| crystal | space group | functional | remark | energy of formation [eV/atom] | expt. |
|---|---|---|---|---|---|
| La<sub>2</sub>ZnAl<sub>3</sub> | No. 166 | SCAN+rVV10 | - | -0.5 | - |
| CaYSe2 | P4/mmm | RPA@r²SCAN | - | -2.1 | - |
| MgPb2SnSe3S | Pm | SCAN | - | -0.7 | - |
| YAg | P63/mmc | PBEsol | - | -0.1 | YAg (Pm-3m): formation enthalpy = -0.278 eV/atom |
| V<sub>4</sub>NbC<sub>4</sub> | No. 87 | r²SCAN+SOC | - | -0.6 | - |
| Sn<sub>4</sub>C<sub>5</sub> | No. 87 | SCAN | doubtful: it includes the strain energy of another functional's geometry | 1.8 | - |
| In4Sb2S3 | P-3m1 | LDA | doubtful: it includes the strain energy of another functional's geometry | -0.3 | - |
| BiSbSe<sub>3</sub> | No. 10 | SCAN+rVV10 | - | -0.3 | - |
| HfZrCS | P63mc | r²SCAN+SOC | - | -1.6 | - |
| IrCu<sub>2</sub>Al | No. 216 | vdW-DF3-opt1 | - | -0.3 | - |
| SrMg<sub>2</sub>H<sub>6</sub> | No. 123 | LAK | - | -0.4 | - |
| BiFeB<sub>2</sub>O<sub>6</sub> | No. 148 | PBEsol | not the ground state | -1.9 | - |
| AgTaPt<sub>2</sub> | No. 25 | optB88-vdW | doubtful: it includes the strain energy of another functional's geometry | -0.3 | - |
| Rb2AsBr5 | I4mm | SCAN+rVV10 | - | -1.4 | - |
| Ta4Nb4MnFe | Cmmm | r²SCAN+rVV10 | - | 0.0 | - |
| TaPtGe | No. 11 | PET-OMat-S (machine-learned potential) | - | -0.4 | - |